Calculated properties

## CrHfN (P4/nmm, no. 129)
OFR2 results
formation energy per atom: -1.27 eV/atom

## SnGe₇ (P4̄m2, no. 115)
HSE12 results
calculated band-gap energy: 0.54 eV
experimental value: SnGe7 (alloy, Fd-3m): band gap 0.46 eV (film, 295 K, photoluminescence peak)

## wolframite-type TaScO₄, -2% [100] uniaxial strain
r2SCAN meta-GGA results
strain energy: 2.407 meV/atom
stress along the uniaxial loading direction (positive for tension): -3.241 GPa

## Ba2ScO3 (Immm), +0.75% uniaxial strain along [001]
r2SCAN meta-GGA results
N(E) within ~0.2 eV of EF: 0.121 states/eV per atom
strain energy: 0.414 meV/atom
stress along the uniaxial loading direction (positive for tension): 0.946 GPa

## MgHg2ZnSe4 (R3m)
TASK results
calculated smallest direct gap: 1.038 eV

## WTiSi (P4/nmm, no. 129), lattice fixed to that of TiVSi
HSE06 hybrid DFT results
frequency of the lowest Γ-point optical mode (negative values denote imaginary frequencies): 154.9 cm-1

## GeSn (Pmna)
r²SCAN+rVV10 results
volume per atom: 28.3 Å³ per atom

## Ti₃La (P6̄m2, no. 187)
vdW-DF2 results
remark: doubtful
average vF: 1.854 10⁵ m/s